When the point defect P(N) (next to 6 Sc) in scandium aluminum nitride Sc6AlN7 (R-3) (1 of 14 replaced) is calculated with HSE06, the calculated widest gap near the Fermi level is 0.737 eV and the calculated gap between filled and empty levels is 0.737 eV.
We ran HSE06 on Cr substituting for B in AgBC4N4 (P-43m) (1 in 4) and found that its calculated widest gap near the Fermi level is 1.826 eV, its calculated gap between filled and empty levels is 1.074 eV, its net spin moment of the cell is 3 μB and its largest spin moment on one atom is 2.806 μB.
When the point defect Ba(K) (6-fold site) in K2NaBP2 (C2/m) (1 of 12 replaced) is calculated with HSE06, the calculated widest gap near the Fermi level is 1.981 eV, the calculated gap between filled and empty levels is 0.340 eV, the net spin moment of the cell is 1 μB and the largest spin moment on one atom is 0.103 μB.
We ran r2SCAN on the lithium indium rhodium oxide LiInRh4O8 (F-43m) and found that its calculated widest gap near the Fermi level is 0.940 eV and its calculated gap between filled and empty levels is 0.940 eV.
When the point defect Si(Ni) (site 2 of 2) in α-NiMoO4 (C2/m) (1 of 4 replaced) is calculated with AM05, the calculated widest gap near the Fermi level is 0.268 eV and the calculated gap between filled and empty levels is 0.000 eV. In the lab, undoped NiMoO4 (C2/m) shows an optical gap of 2.81 eV (powder, UV-Vis diffuse reflectance).
When a neutral Bi vacancy in Mg2AlBiO6 (R3) (40-atom cell) is calculated with HISS, the calculated widest gap near the Fermi level is 2.149 eV, the calculated gap between filled and empty levels is 0.345 eV, the net spin moment of the cell is 5 μB and the largest spin moment on one atom is 0.773 μB.
When the point defect Ga(In) (site 2 of 2) in In2Al3BAs6 (Cm) (1 of 6 replaced) is calculated with HSE06, the calculated widest gap near the Fermi level is 1.157 eV and the calculated gap between filled and empty levels is 1.157 eV.
We ran HSE06 on the neutral point defect V(Mn) (next to 4 Br and 2 S) in MnBiS2Br (C2/m) (30-site supercell) (remark: not the ground state) and found that its calculated widest gap near the Fermi level is 1.212 eV, its calculated gap between filled and empty levels is 0.000 eV, its net spin moment of the cell is 23 μB and its largest spin moment on one atom is 4.474 μB.
When the strontium manganese nitride Sr3MnN3 (Cmcm) is calculated with r2SCAN, the calculated widest gap near the Fermi level is 0.353 eV and the calculated gap between filled and empty levels is 0.353 eV.
When the neutral point defect V(B) (site 3 of 3) in Sr2H3B5O11 (C2) (42-site supercell) is calculated with PBEsol, the calculated widest gap near the Fermi level is 3.473 eV and the calculated gap between filled and empty levels is 0.373 eV.
We ran SCAN0 on Cs4In2SeCl9 (I4/mmm) (intermediate pair configuration) and found that its calculated widest gap near the Fermi level is 2.095 eV, its calculated gap between filled and empty levels is 2.032 eV, its net spin moment of the cell is 2 μB and its largest spin moment on one atom is 0.544 μB.
When the point defect Ge(As) (site 3 of 4) in indium gallium aluminum arsenide InGa2Al3As6 (R3) (1 of 24 replaced) is calculated with HSE06, the calculated widest gap near the Fermi level is 1.432 eV and the calculated gap between filled and empty levels is 0.000 eV.
When the point defect Se(Pb) in alpha-PbO2 (Pbcn) (1 of 8 replaced) is calculated with r2SCANh, the calculated widest gap near the Fermi level is 1.241 eV and the calculated gap between filled and empty levels is 1.241 eV. In the lab, undoped PbO2 (β, P42/mnm) shows an optical gap of 1.7 eV.
When the point defect Ru(Be) in wurtzite BeO (P6_3mc) (12.5% Ru substitution) is calculated with HLE17, the calculated widest gap near the Fermi level is 2.170 eV and the calculated gap between filled and empty levels is 1.958 eV. In experiments on undoped BeO (wurtzite, P63mc), the band gap is 10.6 eV.
When the strontium bismuth sulfide SrBi2S4 (Cmcm) is calculated with DD-RSH-CAM, the calculated widest gap near the Fermi level is 1.552 eV and the calculated gap between filled and empty levels is 1.552 eV.
When the point defect Te(Ge) in pyrochlore In2Ge2O7 (1 of 8 replaced) is calculated with HSE06, the calculated widest gap near the Fermi level is 2.025 eV and the calculated gap between filled and empty levels is 2.025 eV. When undoped In2Ge2O7 (C2/m) is measured, the band gap is 4.43 eV.
When the point defect Ga(Si) in Mg2SiO4 (Fddd) (1 of 4 replaced) is calculated with HSEsol, the calculated widest gap near the Fermi level is 4.951 eV, the calculated gap between filled and empty levels is 0.049 eV, the net spin moment of the cell is 1 μB and the largest spin moment on one atom is 0.164 μB. As measured, undoped Mg2SiO4 (forsterite, Pnma) has a band gap of 8.8 eV.
When Fe substituting for B in chalcopyrite CuBSe2 (I-42d) (1 in 10) is calculated with HSE06 (remark: doubtful), the calculated widest gap near the Fermi level is 1.032 eV.
We ran GW (G0W0 from r2SCAN) on SiP2O7 (P2_1/c) and found that its calculated widest gap near the Fermi level is 8.839 eV and its calculated gap between filled and empty levels is 8.839 eV.
We ran optB86b-vdW on the point defect As(Te) in Rb2KTeH (P4/mmm) (1 of 8 replaced) and found that its calculated widest gap near the Fermi level is 1.677 eV and its calculated gap between filled and empty levels is 0.233 eV.
We ran r2SCAN+D3(BJ)-ATM on the neutral point defect H(i) in Cd2ZnSSe2 (P3m1) (36-site supercell) and found that its calculated widest gap near the Fermi level is 0.972 eV and its calculated gap between filled and empty levels is 0.000 eV.
When Sn3GeO8 (C222) is calculated with AM05, the calculated widest gap near the Fermi level is 1.522 eV and the calculated gap between filled and empty levels is 1.522 eV.
We ran LDA on the cesium strontium bromide CsSrBr3 (R-3) and found that its calculated widest gap near the Fermi level is 4.533 eV and its calculated gap between filled and empty levels is 4.533 eV.
We ran DSH on the yttrium thallium gallium iodide YTl2GaI6 (R3) and found that its calculated widest gap near the Fermi level is 3.891 eV and its calculated gap between filled and empty levels is 3.891 eV.
We ran HSE06 on the neutral point defect V(Na) in cesium sodium manganese hydride Cs2NaMnH6 (P-3m1) (60-site supercell) (remark: doubtful: the run may have ended in a false, metastable or unconverged electronic or spin state) and found that its calculated widest gap near the Fermi level is 2.080 eV, its calculated gap between filled and empty levels is 2.080 eV and its largest spin moment on one atom is 2.010 μB.
We ran EV93 on the neutral point defect S(Te) (site 3 of 5) in MgCd5STe5 (P3m1) (36-site supercell) and found that its calculated widest gap near the Fermi level is 1.180 eV and its calculated gap between filled and empty levels is 1.180 eV.
When Si substituting for Al (site 1 of 3) in GaAl3Sb4 (Cc) (1 in 12) is calculated with HSE06, the calculated widest gap near the Fermi level is 1.023 eV and the calculated gap between filled and empty levels is 0.000 eV.
We ran DD-r2SCANH on MnGeCl4 (C2/m) and found that its calculated widest gap near the Fermi level is 4.737 eV, its calculated gap between filled and empty levels is 4.737 eV and its largest spin moment on one atom is 4.642 μB.
When the neutral point defect V(Sc) (site 3 of 5) in ordered Sc0.875Al0.125N (P2/m) (32-site supercell) is calculated with HSEsol, the calculated widest gap near the Fermi level is 0.587 eV, the calculated gap between filled and empty levels is 0.000 eV and the largest spin moment on one atom is 0.458 μB.
When a neutral Os vacancy in OsClBr3 (Cc) (30-atom cell) is calculated with HSE06, the calculated widest gap near the Fermi level is 0.812 eV, the calculated gap between filled and empty levels is 0.812 eV, the net spin moment of the cell is 12 μB and the largest spin moment on one atom is 1.997 μB.
We ran HSE06 on the neutral point defect W(Mo) (next to 6 Se) in WMo3Se7Te (Pm) (24-site supercell) and found that its calculated widest gap near the Fermi level is 1.328 eV and its calculated gap between filled and empty levels is 1.328 eV.
When the point defect Zn(In) in delafossite AgInO2 (1 of 7 replaced) is calculated with r2SCAN, the calculated widest gap near the Fermi level is 0.828 eV and the calculated gap between filled and empty levels is 0.000 eV. Experimentally, undoped AgInO2 (3-layer polytype, R-3m) has a band gap of 2.1 eV (powder, diffuse reflectance).